| formula | space group | case | method | average volume per atom [Å3/atom] | expt. |
|---|---|---|---|---|---|
| NiCuAl6 | P-6m2, No. 187 | - | DFT (LDA) | 14.5 | - |
| Y8O8STe3 | P4/mmm, No. 123 | at p = 2 GPa | DFT (PBEsol) | 17.7 | - |
| PrYAl4 | F-43m, No. 216 | +1% equibiaxial strain in (001) | DFT (PBE) | 21.2 | - |
| Cd2AsPTe6 | Cm | -1.5% uniaxial strain along [010] | rev-vdW-DF2 | 32.5 | - |
| In2Ga2PSb3 | Amm2, No. 38 | +0.8% equibiaxial strain in (001) | DFT (PBEsol) | 29.4 | - |
| Pt2NiCuAl12 | P3m1 | at 20 GPa | DFT (r2SCAN) | 13.5 | - |
| Nb4C3 | R-3m | - | PBE+D3(BJ) | 12.2 | - |
| rock-salt MgS | Fm-3m | at 2.5 GPa | r²SCAN+D3(BJ)-ATM | 16.9 | MgS (Fm-3m) at ambient pressure: volume 17.61 Å³/atom (diffraction) |